First-principles data

Crystal & Space group & Functional & Bulk modulus K [GPa] & expt. \\
\hline
Ga7AlAs4Sb4 & Pm & PET-MAD-S 1.6 (machine-learned potential) & 57 & - \\
BiSbSTe2 & Cm & PET-OMAD-S (machine-learned potential) & 26 & - \\
SnMg2Li & Cm & PET-OMat-S (machine-learned potential) & 32 & - \\
Si3Ge5 & P-43m & PET-OMat-S (machine-learned potential) & 69 & - \\
Ga3InAs2Sb2 & P3m1 & PET-MAD-S 1.6 (machine-learned potential) & 52 & - \\
Al2CuCoRu2 & Cmmm & MACE-MPA-0 (machine-learned potential) & 182 & - \\
ZrHfBa2O6 & P4/mmm & PET-MAD-S 1.6 (machine-learned potential) & 157 & - \\
Si3Ge2Sn & P3m1 & MACE-MPA-0 (machine-learned potential) & 69 & - \\
PbGeC2 & P3m1 & r²SCAN & 131 & - \\
FeMgF4 & Cmmm & PET-OMat-S (machine-learned potential) & 92 & - \\
LiAlSiGeO6 & C2 & SevenNet-0 (machine-learned potential) & 118 & - \\
MoGeSi & I4mm & PET-OMAD-S (machine-learned potential) & 186 & - \\
CdZn3S2O2 & Amm2 & GGA-PBEsol & 86 & - \\
Zn4Mg3O7 & Cm & SevenNet-l3i5 (machine-learned potential) & 123 & - \\
BiSbSe2Te & C2/m & MACE-MPA-0+D3(BJ) (machine-learned potential) & 35 & BiSbSe2Te (alloy, R-3m): bulk modulus 46.5 GPa (high-pressure X-ray diffraction) \\
fcc La & Fm-3m & GGA-PBEsol & 26 & bulk modulus 23.1 GPa (fcc) \\